DFT results

## cubic perovskite barium metatitanate
rev-vdW-DF2 results
computed electronic band gap: 1.67 eV
experiment: band gap = 3.41 eV (thermal gap from high-temperature equilibrium conductivity (above 600 C), conductivity minimum vs PO2)

## LiAl₃, (111)-cut slab, thickness of about 12 Å, with substitution of the outermost Al by In
PBE+D3 results
computed electronic band gap: 0.00 eV

## hexagonal boron monophosphide in P6₃/mmc, 2D sheet, 3L
DFT-HSE06 results
computed electronic band gap: 0.55 eV
experiment: bulk BP (zincblende, F-43m): band gap = 2.1 eV (300 K)

## orthorhombic Ga₃PAs₂(010) slab in Imm2, film 12.0 angstroms in thickness
HSE06@PBE results
computed electronic band gap: 1.65 eV

## rhombohedral germanium(II) sulfide in R3m
DFT-HSE06 results
remark: doubtful: the step to a band edge, which was taken from another method's bands, may not hold here
computed electronic band gap: 0.22 eV
experiment: GeS (Pnma): band gap = 1.65 eV

## tetragonal hafnium(IV) oxide(100) slab, film 10.8 angstroms in thickness
DFT (LDA) results
computed electronic band gap: 3.75 eV
experiment: bulk HfO2 (phase not stated): band gap = 5.8 eV

## SnGeSb2Te5 in Cm, (010) surface, 12.4 Å film
DFT-HSE06 results
computed electronic band gap: 0.80 eV

## Al₅InGa₂Se₈, 2D sheet
AM05 results
computed electronic band gap: 2.04 eV

## orthorhombic BAlN₂(010) slab in Pmn2₁, film 15.1 angstroms in thickness
RPBE results
remark: doubtful: the gap is so narrow that the bands may be crossed or inverted
computed electronic band gap: 0.10 eV

## triclinic SnGe₂SiO₈ in P-1
PBEsol+D3 results
computed electronic band gap: 1.40 eV

## tetragonal Cd₃Hg₂SeTe₄(100) slab in I-4m2, film 9.3 angstroms in thickness
DFT-PBE results
computed electronic band gap: 0.88 eV

## monoclinic InGaAl₂O₆ in Cm
r2SCAN+D4 results
computed electronic band gap: 3.43 eV

## rhombohedral GaAlO₃ in R32
HSE06@PBE results
computed electronic band gap: 5.84 eV
experiment: GaAlO3 (alloy, R-3c): band gap = 6.45 eV (film, XPS energy-loss onset)

## orthorhombic MgZn₂SeTe₂(100) slab in Imm2, film 8.5 angstroms in thickness
DFT-PBEsol results
computed electronic band gap: 1.97 eV

## 1T-stannic selenide, 2D sheet, 4L
r2SCAN+D3(BJ) results
computed electronic band gap: 1.01 eV
experiment: SnSe2 (P-3m1): band gap = 1.0 eV (n-type)

## rock-salt YN in Fm-3m
r2SCAN+rVV10 results
computed electronic band gap: 0.56 eV
experiment: band gap = 1.5 eV

## InGaN2 in P3m1, (11-20) surface, 6.7 Å film
HSE06@PBE results
computed electronic band gap: 1.79 eV
experiment: In0.5Ga0.5N (alloy, wurtzite, P63mc): band gap = 1.75 eV (film, 295 K, optical absorption)

## hexagonal magnesium monosulfide(10-10) slab in P6₃mc, film 10.3 angstroms in thickness
HSE06@PBE results
computed electronic band gap: 3.61 eV

## CaC2-I in I4/mmm, (110) surface, 16.2 Å film
LAK results
computed electronic band gap: 1.94 eV

## rhombohedral InGaSe₂ in R3m, 2D sheet, thickness 1 layer
PBE+D3(BJ) results
computed electronic band gap: 1.60 eV

## orthorhombic distrontium silicide in Pnma
HSE06@PBE results
computed electronic band gap: 0.86 eV

## Na3LiS4 in P-6m2, (11-20) surface, 8.6 Å film
HSE06@PBE results
computed electronic band gap: 2.38 eV

## monoclinic sodium nickel dioxide(100) slab, film 10.0 angstroms in thickness
HSE03 results
computed electronic band gap: 1.57 eV

## Al3Ga5Te2Se2S4, sheet
PBE0+D3(BJ)-ATM results
computed electronic band gap: 3.21 eV

## trigonal In₂NP(11-20) slab in P3m1, film 3.9 angstroms in thickness
DFT-PBE results
computed electronic band gap: 1.51 eV

## tetragonal gallium orthoniobate(100) slab in I-4m2, film 3.8 angstroms in thickness
HSE06@PBE results
computed electronic band gap: 5.66 eV

## tetragonal LaSH in P4/nmm
revPBE+D3(BJ) results
remark: doubtful: the gap is so narrow that the bands may be crossed or inverted
computed electronic band gap: 0.04 eV

## Ta2O5 in Pmmn
revTPSS results
computed electronic band gap: 2.25 eV
experiment: Ta2O5 (phase not stated): band gap = 4.0 eV (n-type)

## ZrTiO4, (100) film, about 10 Å thick, with S for the outermost O
DFT-HSE06 results
computed electronic band gap: 3.81 eV

## 2H-molybdenum(IV) telluride in P6₃/mmc
HSE06@PBE results
computed electronic band gap: 1.06 eV
experiment: band gap = 0.88 eV (2H, 300 K, infrared measurement at ambient conditions)

## AlN in Fm-3m, (001) surface, 18.2 Å film
HSE06@PBE results
computed electronic band gap: 4.42 eV
experiment: bulk AlN (P63mc): band gap = 6.02 eV

## wurtzite CdTe in P63mc, (10-10) surface, 4.0 Å film
DFT-PBE results
computed electronic band gap: 1.71 eV
experiment: CdTe (wurtzite, P63mc): band gap = 1.53 eV (nanostructure, micro-photoluminescence)